First-principles data

rhombohedral Ca₂Rh₃Ni in R3̄m, uniaxial strain ε = -1% along [11̄00]; WC; near-Fermi-level density of states (DOS, window half-width ≈ 0.2 eV) 0.914 states/eV per atom
orthorhombic CsAuMgTe₂ in Cmme, -1.5% (010) biaxial strain; HSE06 hybrid DFT; length of lattice vector a 6.890 Å; b 15.64 Å; unit-cell parameter c 6.739 Å; density ρ 5.574 g/cm3; mean nearest-neighbor separation 2.912 Å; smallest first-neighbour distance of tellurium 2.594 Å
trigonal Zn₆S₂Se₃Te in P3m1; GGA-PBEsol; G_H 28.58 GPa; polycrystalline Young's modulus (Hill) 74.77 GPa; C11 105.0 GPa; C12 48.16 GPa; C13 37.87 GPa
MgHgZnSSe2 in Cc; r2SCAN meta-GGA (remark: doubtful); m_h* (harmonic average over directions) 0.364 m0
orthorhombic Ta₂O₅ in Pmmn, uniaxial strain ε = +3% along [010]; GGA-PBEsol; min. optical phonon freq. at Γ (imag. as negative) 22.15 cm-1; directionally averaged lattice thermal conductivity κ_L at 300 K 10.21 W m-1 K-1; mean κ_lat of the monoisotopic crystal at T = 300 K 10.21 W m-1 K-1 [experimental value: Ta2O5 (phase not stated): thermal conductivity 0.12 W/(m K) (cross-plane, 0.5-2.0 um sputtered film on silicon)]
orthorhombic WMoRuPt in Pmmm, using the NbMoRuPt cell parameters; r²SCAN+SOC; near-Fermi-level density of states (DOS, window half-width ≈ 0.2 eV) 0.546 states/eV per atom; average Fermi velocity 5.780 10⁵ m/s
Na2Ga2O2SSe in Pm, +1% biaxial strain in the (001) plane; MACE-MPA-0 (machine-learned potential); mean atomic volume 20 A^3/atom
W3S5Se in P3m1; r²SCAN+D3(BJ); density ρ 7.949 g/cm3; mean nearest-neighbor separation 2.419 Å; length of lattice vector a 3.190 Å; unit-cell parameter c 18.75 Å; mean W-site bond distance (CN = 6) 2.425 Å
tetragonal Cu₂CrS₄ in P4̄2m, -1% (001) biaxial strain; rVV10 (remark: without LO-TO splitting); ω_max(Γ) 456 cm-1
cubic Ge₃N₄ in I4̄3d; r2SCAN meta-GGA; relative permittivity ε_r (electronic contribution, averaged over directions) 5.310; n_avg (long-wavelength limit, mean over directions) 2.304; Δn (n_e − n_o) 0.000 [experimental value: Ge3N4 (Fd-3m): refractive index 2.4 (Brillouin scattering combined with laser ultrasonics)]
MoRu3Al2 in P4/mmm; rSCAN; near-Fermi-level density of states (DOS, window half-width ≈ 0.2 eV) 0.620 states/eV per atom
trigonal SrAu₂Te₂ in P3̄m1; rev-vdW-DF2; G_H 15.04 GPa; polycrystalline Young's modulus (Hill) 39.91 GPa; C11 105.5 GPa; C12 55.53 GPa; C13 21.30 GPa; C33 29.24 GPa
Al3GaSb2Bi2 in Fmm2; MS0; mean atomic volume 31 A^3/atom
orthorhombic ZrNbB₄ in Immm; r2SCAN meta-GGA; near-Fermi-level density of states (DOS, window half-width ≈ 0.2 eV) 0.254 states/eV per atom; directionally averaged bare plasma frequency 6.811 eV; direction-averaged ρλ 9.001 10⁻¹⁶ Ω m²
rhombohedral NaLaHf₂O₆ in R3; vdW-DF-C09 (remark: doubtful: it includes the strain energy of another functional's geometry); E_f -3.6 eV/atom
trigonal Ta₂NbV₂N₅ in P3m1; PBEsol+DMFT; largest paramagnetic-state d-shell local moment at long times 0.050 μB; maximum short-time (τ = 0) d-shell moment 1.684 μB; quasiparticle mass enhancement factor m*/m_b 1.140
Y2La4Pd3Pt3 in I4/mmm; WC; near-Fermi-level density of states (DOS, window half-width ≈ 0.4 eV) 0.779 states/eV per atom
monoclinic CdAu₂Sn in Pm; rMS-RPBEl (remark: doubtful: it includes the strain energy of another functional's geometry); E_f -0.2 eV/atom
cubic ZrCo₃B in Pm3̄m; DFT-LDA; mean atomic volume 11 A^3/atom
Bi2PbSnO6 in R-3; PET-MAD-S 1.6 (machine-learned potential); mean atomic volume 16 A^3/atom
orthorhombic Ga₆PAs₅ in C222; PET-OMAD-S (machine-learned potential); G_H 37.82 GPa; polycrystalline Young's modulus (Hill) 95.21 GPa; Poisson's ratio (Voigt–Reuss–Hill average) 0.259; empirical-model Hv 5.711 GPa; polycrystalline longitudinal sound velocity 4.761 km s⁻¹; shear sound speed (polycrystalline) 2.717 km s⁻¹
cubic K₂NaP in F4̄3m; WC; E_f -0.2 eV/atom
In5P2As2Sb in R3m; PET-MAD-S 1.6 (machine-learned potential); E_f -0.3 eV/atom
Mn5Pt in Cmmm; PBEsol+SOC (remark: doubtful: the run may have ended in a false, metastable or unconverged electronic or spin state); net spin moment 0.4 μ_B/atom